Computed values

Q: What does r2SCAN give for NaMn2Si2Te6 (space group P-31c, #163)?
A: The largest atomic magnetic moment is 4.46 Bohr magnetons, the magnetization is 0.34 T, the magnitude of the spin polarisation of the Fermi-level density of states is 97 % and the energetic preference for ferromagnetism over the lowest-lying alternative ordering is 48 meV per magnetic atom.

Q: What does r2SCAN give for Mg7Zn10As2Te14 (space group Fmm2, #42)?
A: The optical dielectric constant calculated with r2SCAN is 7.00.

Task: estimate the r2SCAN result for Ta5HgBi2 (space group P4/mmm, #123).
Answer: shear modulus G 25 GPa and elastic modulus (E) 66 GPa

Q: What does r2SCAN give for CaNi4Ge2 (space group I4/mcm, #140)?
A: The average volume per atom is 14.1 Å^3/atom.

Task: estimate the r2SCAN+rVV10 result for ScGeCl (space group P4/nmm).
Answer: net spin moment 0.00 μB per atom

Q: What does r2SCAN give for LiGdCu8Mg2Si4Te4Se12 (space group Pm, #6)?
A: The heat of formation is -0.59 eV/atom.

Q: What does r2SCAN give for Ca2GaO2(BO3) (space group Ima2, #46)?
A: The shear modulus G is 67 GPa and the elastic modulus (E) is 172 GPa.

Q: What does r2SCAN give for Mn2CoSn (space group Imm2, #44)?
A: The shear modulus G is 42 GPa and the elastic modulus (E) is 111 GPa.

Task: estimate the PBE0 result for B2O3 (space group Pbcn).
Answer: average volume per atom 7.5 Å^3/atom
As measured, B2O3 (P3121) has a volume of 9.05 Å³/atom (diffraction).

Task: estimate the HSE06 result for Hf2Pt2SnGe (space group P-4m2, #115).
Answer: theoretical direct band gap 1.35 eV and theoretical E_gap with SO coupling 1.23 eV

Task: estimate the r2SCAN result for KLa4Pd15 (space group P4/mmm, #123) (remark: the magnetic order is undecided).
Answer: net spin moment 0.03 μB per atom

Q: What does r2SCAN give for CrSiTeO8 (space group C2221, #20)?
A: The net spin moment is 0.00 μB per atom.

Q: What does r2SCAN+U+rVV10 give for Mn5MoO13 (space group P-3, #147)?
A: The heat of formation is -1.69 eV/atom.

Task: estimate the r2SCAN+rVV10 result for MgGeSb2 (space group I-42d).
Answer: crystal density 4.55 g/cm3, ΔE vs. competing phases 94 meV/atom and cohesive energy (E_coh) 2.98 eV/atom

Task: estimate the PBEsol result for the (131) surface of TiTaB3 (space group Cmcm).
Answer: surface energy per unit area 3.46 J/m^2

Q: What does r2SCAN give for barium disilicide (BaSi2) (space group P6/mmm, #191)?
A: The heat of formation is -0.39 eV/atom.
As measured, BaSi2 (Pnma) has a formation enthalpy of -140 kJ/mol (powder, Knudsen effusion vapour pressures).

Task: estimate the r2SCAN+U+rVV10 result for Fe4Ge(BO3)4(SO4)2 (space group P-3, #147).
Answer: theoretical band gap Eg 1.37 eV

Q: What does r2SCAN give for a neutral Ta vacancy defect (Vac_Ta) in Yb2AlTaO6 (space group P21/c, #14)?
A: The change in total supercell magnetisation on introducing a vacancy is 5 Bohr magnetons.

Q: What does HSE06 give for HfSn2 (space group P6222)?
A: The average volume per atom is 22.2 Å^3/atom.

Q: What does r2SCAN+rVV10 give for cesium permanganate (CsMnO4) (space group Pnma, #62)?
A: The shear modulus G is 8 GPa and the elastic modulus (E) is 21 GPa.

Task: estimate the r2SCAN result for ordered ZnTe0.25S0.75 (space group R3m, #160).
Answer: crystal density 4.65 g/cm3, ΔE vs. competing phases 64 meV/atom and cohesive energy (E_coh) 2.93 eV/atom

Q: What does a hydrogen-like model (on r2SCAN's band mass) give for a F atom occupying an O lattice site (F_O) in B1 cadmium(II) oxide (remark: a hydrogen-like estimate)?
A: The deepest defect level from the nearest band edge (HSE06) is 0.01 eV and the fluorine donor binding energy below the conduction band edge with the HSE06 hybrid functional is 0.01 eV.

Task: estimate the r2SCAN+rVV10 result for Ba2PdO3 (space group Immm, #71).
Answer: theoretical band gap Eg 0.28 eV

Task: estimate the r2SCAN+rVV10 result for Tl3NbS4 (space group Fdd2, #43).
Answer: shear modulus G 7 GPa and elastic modulus (E) 19 GPa

Q: What does r2SCAN give for MgCd2O3 (space group Cmc21, #36)?
A: The heat of formation is -1.75 eV/atom.

Task: estimate the r2SCAN result for the (010) surface of CdSc4Hf(AsO4)6 (space group Cm, #8).
Answer: surface energy per unit area 0.65 J/m^2

Task: estimate the the study of adsorption in HSE06+D4 (starting from r2SCAN's structures) result for the (001) surface of Ta3Ru12Ga10Ge (space group Amm2, #38).
Answer: HSE06-D4 adsorption energy of CO -0.62 eV

Q: What does r2SCAN give for LiCo2O4 (space group Fd-3m, #227)?
A: The shear modulus G is 55 GPa and the elastic modulus (E) is 148 GPa.

Q: What does r2SCAN give for Heusler Co2MnSi?
A: The heat of formation is -0.49 eV/atom.
In experiments on Co2MnSi (Fm-3m), the formation enthalpy is -169.6 kJ/mol (powder, 298 K, high-temperature direct synthesis calorimetry).

Q: What does HSE06 give for K2Na2TlHg2VSe6S2 (space group P2)?
A: The theoretical direct band gap is 2.06 eV.

Task: estimate the r2SCAN with spin-orbit coupling, by independent particles and with the shift to HSE06's gap result for Bi6MoO9Cl6 (space group C2/m, #12) (gap: HSE06, wavelength: 589, thickness: 500).
Answer: spread of the absorption onset energy E_onset between polarisations (with SOC) 0.37 eV, α_SOC(589 nm) 0 per μm, maximum theoretical photovoltaic efficiency of a 500 nm thick absorber layer including spin-orbit coupling 1.0 %, IPA optical dielectric constant including spin-orbit interaction 5.58 and Abbe number with SOC 16.4

Q: What does r2SCAN give for Hg2Zr8N7 (space group P-3m1, #164)?
A: The bulk elastic modulus is 194 GPa.